## alpha-UCdO₄, (0001) biaxial strain, ε = +1.5%
mBEEF results
cell volume per atom: 12.8 Å^3/atom
expt.: unstrained UCdO4 (Cmmm): volume = 14.09 Å³/atom (diffraction)

## FePSe (space group P2₁/c), +1.5% [001] uniaxial strain
HSE results
cell volume per atom: 14.3 Å^3/atom

## KMnBiCl₆ (space group P312), ferromagnetic order
GGA-PBEsol results
cell volume per atom: 29.9 Å^3/atom

## OsPt₆Ni (space group P4/mmm)
LDA results
cell volume per atom: 14.1 Å^3/atom

## TaCoNi₂ (space group P4/mmm)
HSE12s results
cell volume per atom: 11.6 Å^3/atom

## VS (space group Pnma), +1.6% uniaxial strain along [100]
SevenNet-l3i5 (machine-learned potential) results
cell volume per atom: 13.7 Å^3/atom
expt.: unstrained VS (Pnma): volume = 14.11 Å³/atom (diffraction)

## Ti₂VPtN (space group P4/mmm), (110) biaxial strain, ε = -0.5%
OFR2 results
cell volume per atom: 12.8 Å^3/atom

## KMnVF₆ (space group P312)
GGA-PBEsol results
cell volume per atom: 15.9 Å^3/atom

## In₂Ga₅PSb₆ (space group R3m)
GGA-PBEsol results
cell volume per atom: 29.0 Å^3/atom

## Ta₃Pd₂ (space group I4/mmm)
EAM (force field) results
cell volume per atom: 17.3 Å^3/atom

## Mg2ZnAs2 (space group Ibam), -3% uniaxial strain along [001]
GGA-PBEsol results
cell volume per atom: 19.4 Å^3/atom

## Mg₂Pd₂Ga₃ (space group C2/m)
SevenNet-l3i5 (machine-learned potential) results
cell volume per atom: 17.5 Å^3/atom

## Co₂AuSn₄ (space group R3̄m)
PET-OMat-S (machine-learned potential) results
cell volume per atom: 19.9 Å^3/atom

## Ga7AlTeSe7 (space group P3m1), at 4 GPa
PET-OMAD-S+D3(BJ) (machine-learned potential) results
cell volume per atom: 21.7 Å^3/atom

## C2H6Cl5TaTe (space group Cmc21), at 4 GPa
HSE06+D3(BJ) results
cell volume per atom: 14.4 Å^3/atom
expt.: C2H6Cl5TaTe (Cmc21) at ambient pressure: volume = 17.25 Å³/atom (100 K, diffraction)

## Ti3Pd5 (space group P4/mmm), at 15 GPa
HSE12s+SOC results
cell volume per atom: 14.2 Å^3/atom